First-principles data

Compound; Space group; System; experiment; Method; Result
monoclinic Sn2Si3Ge5; Cm, no. 8; gallium at the silicon position (site 2 of 3), site fraction 1/9; -; GGA-PBE; "a-axis length 7.175 Å; unit-cell parameter b 4.148 Å; lattice parameter c 17.06 Å; average bond length at the dopant site (4 nearest neighbors) 2.513 Å; atomic volume change ΔΩ/Ω0 0.260 %"
IrNi3; R-3m; -; -; GGA-PBE; "a-axis length 2.613 Å; lattice parameter c 24.65 Å; density 12.58 g/cm^3; mean nearest-neighbour distance 2.520 Å; smallest interatomic separation 2.492 Å"
chalcopyrite-type ZnSnP2; -; -; a = 5.651, c = 11.302 Å (chalcopyrite, ordered, X-ray diffraction), density = 4.527 g/cm³ (chalcopyrite, X-ray); GGA-PBEsol; "a-axis length 5.623 Å; lattice parameter c 11.29 Å; density 4.580 g/cm^3; mean nearest-neighbour distance 2.401 Å; average distance from Sn to its 4 nearest neighbors 2.518 Å"
β-HgS; F-43m, no. 216; -; a = 5.851 Å (zinc blende, 298 K), density = 7.7 g/cm³ (zincblende, 300 K); GGA-PBEsol; "a-axis length 5.883 Å; density 7.588 g/cm^3; mean nearest-neighbour distance 2.548 Å; average distance from S to its 4 nearest neighbors 2.548 Å"
W3MoS2Se6; P3m1; I substituting for S (next to 3 Mo), 1 in 6; -; PBE+D3(BJ); "a-axis length 3.256 Å; lattice parameter c 25.52 Å; average bond length at the dopant site (3 nearest neighbors) 2.762 Å; atomic volume change ΔΩ/Ω0 1.667 %"
rhombohedral Ga2Al3As4Sb; R3m, no. 160; silicon at the aluminum position (site 1 of 3), site fraction 1/12; -; GGA-PBEsol; "a-axis length 4.082 Å; lattice parameter c 49.60 Å; average bond length at the dopant site (4 nearest neighbors) 2.426 Å; atomic volume change ΔΩ/Ω0 -0.236 %"
monoclinic NbMo3S4Se4; Pm, no. 6; -; -; r2SCAN+D3(BJ); "a-axis length 5.674 Å; unit-cell parameter b 3.278 Å; lattice parameter c 12.60 Å; conventional unit-cell parameter β 90.87 deg"
tetragonal BAlN2; P-4m2, no. 115; oxygen at the nitrogen position, -1% biaxial strain in the (001) plane (indexed on the ordered cell), 12.5% O doping; -; GGA-PBEsol; "a-axis length 2.769 Å; lattice parameter c 4.185 Å; average bond length at the dopant site (4 nearest neighbors) 1.911 Å; atomic volume change ΔΩ/Ω0 0.515 %"
M'-YTaO4; -; zirconium at the tantalum position, site fraction 1/4; -; GGA-PBE; "a-axis length 5.184 Å; unit-cell parameter b 5.495 Å; lattice parameter c 5.351 Å; average bond length at the dopant site (6 nearest neighbors) 2.134 Å; atomic volume change ΔΩ/Ω0 0.316 %"
MgZn2O3; P3m1; Mn substituting for Zn (site 1 of 4), 1 in 12; -; GGA-PBEsol; "a-axis length 3.260 Å; lattice parameter c 15.55 Å; average bond length at the dopant site (4 nearest neighbors) 2.019 Å; atomic volume change ΔΩ/Ω0 0.568 %"
cubic SiC7; P-43m, no. 215; boron at the carbon position (next to 3 C and 1 Si), site fraction 1/28; -; GGA-PBE; "a-axis length 3.820 Å; average bond length at the dopant site (4 nearest neighbors) 1.710 Å; atomic volume change ΔΩ/Ω0 0.777 %"
trigonal In3P2As; P3m1, no. 156; -; -; GGA-PBEsol; "a-axis length 4.205 Å; lattice parameter c 10.30 Å; density 5.069 g/cm^3; mean nearest-neighbour distance 2.558 Å; smallest interatomic separation 2.544 Å"
monoclinic GaAl2PAs2; Cm, no. 8; selenium at the phosphorus position, site fraction 1/6; -; r²SCAN; "a-axis length 13.19 Å; unit-cell parameter b 3.975 Å; lattice parameter c 5.588 Å; average bond length at the dopant site (4 nearest neighbors) 2.539 Å; atomic volume change ΔΩ/Ω0 0.496 %"
Ag2CuSn; Pmmn; -; -; GGA-PBE; "a-axis length 4.724 Å; unit-cell parameter b 5.788 Å; lattice parameter c 5.238 Å; density 9.229 g/cm^3; mean nearest-neighbour distance 2.892 Å; smallest interatomic separation 2.885 Å"
monoclinic Pb4S2SeTe; P2/m, no. 10; -; -; GGA-PBE; "a-axis length 7.596 Å; unit-cell parameter b 4.385 Å; lattice parameter c 7.599 Å; density 7.651 g/cm^3; mean nearest-neighbour distance 3.051 Å; conventional unit-cell parameter β 109.5 deg"
wurtzite ZnS; -; -; a = 3.823 Å (298 K, powder X-ray diffraction), density = 4.09 g/cm³ (wurtzite 2H, X-ray density); GGA-PBEsol; "a-axis length 3.784 Å; lattice parameter c 6.211 Å; density 4.203 g/cm^3; mean nearest-neighbour distance 2.320 Å; smallest interatomic separation 2.320 Å"